First-principles data

According to DFT-LDA, MoSSe in No. 164 has a volume of 18.1 Å³/atom.
At the PET-OMat-S+D3(BJ) (machine-learned potential) level, Sn2PtS6 in P-3m1 shows a volume of 20.7 Å³/atom.
According to PBE+D3(BJ), WPtS4 in No. 187 has a volume of 18.0 Å³/atom.
According to PET-OMat-S (machine-learned potential), Ga5AlP3As3 in No. 25 has a volume of 22.2 Å³/atom.
According to rev-vdW-DF2, MoSeTe in No. 164 has a volume of 23.0 Å³/atom.
According to DFT (PBEsol), K4ZnAs2 in No. 166 has a volume of 35.7 Å³/atom. Experimentally, it has a volume of 36.67 Å³/atom (293 K, diffraction).
At the rev-vdW-DF2 level, SnZnSe2 in No. 187 shows a volume of 30.6 Å³/atom.
According to DFT (PBEsol), LiHS in No. 26 (-1% uniaxial strain along [010]) has a volume of 15.1 Å³/atom. In the lab, unstrained LiHS (Pmc21) shows a volume of 15.81 Å³/atom (diffraction).
According to PET-OMAD-S (machine-learned potential), In8PAs6Sb in No. 25 has a volume of 28.6 Å³/atom.
At the LAK level, Cd2HgS3 in No. 119 (+2% biaxial strain in the (001) plane) shows a volume of 27.2 Å³/atom.
According to r2SCAN meta-GGA, MgLaAlO4 in No. 107 has a volume of 12.0 Å³/atom.
At the Tersoff (force field) level, SiO2 in No. 82 (+0.75% biaxial strain in the (110) plane) shows a volume of 16.9 Å³/atom. In experiments on unstrained SiO2 (P3121), the volume is 12.62 Å³/atom (diffraction).
According to LAK, Sb2AlAs3 in No. 119 has a volume of 30.1 Å³/atom.
At the r2SCAN meta-GGA level, fcc Cu shows a volume of 11.4 Å³/atom. In the lab, Cu (Fm-3m) shows a volume of 11.81 Å³/atom (diffraction).
At the DFT (PBE) level, Na6NBi in No. 187 shows a volume of 25.1 Å³/atom.
At the PET-MAD-S 1.6 (machine-learned potential) level, ZrNi in P-6m2 (at 7.5 GPa) shows a volume of 17.0 Å³/atom. Measurements on ZrNi (Cmcm) at ambient pressure find a volume of 16.65 Å³/atom (diffraction).
At the DFT (PBEsol) level, AuGaAlP3 in P3m1 shows a volume of 20.3 Å³/atom.
At the rev-vdW-DF2 level, Sc2Ge2Te5 in No. 164 (-1.2% biaxial strain in the (0001) plane) shows a volume of 28.1 Å³/atom.
According to DFT (PBE), C15 NbCo2 (+2% biaxial strain in the (001) plane) has a volume of 12.9 Å³/atom. Measurements on unstrained NbCo2 (Fd-3m) find a volume of 12.95 Å³/atom (diffraction).
At the r2SCAN+D3(BJ) level, ZrTiS3Se in No. 156 (+1% uniaxial strain along [11-20]) shows a volume of 21.7 Å³/atom.
At the PET-MAD-S 1.6 (machine-learned potential) level, Pt2NiCuAl5 in P3m1 shows a volume of 16.4 Å³/atom.
At the DFT (PBEsol) level, LuScSi2O7 in No. 5 (+3.6% biaxial strain in the (100) plane) shows a volume of 12.4 Å³/atom.
According to DFT (PBE), RuAl2 in No. 139 (-0.5% biaxial strain in the (001) plane) has a volume of 13.9 Å³/atom.
At the rigid-ion Morse (force field) level, BaSrTi2O6 in P4/mmm (+3% biaxial strain in the (001) plane) shows a volume of 12.8 Å³/atom.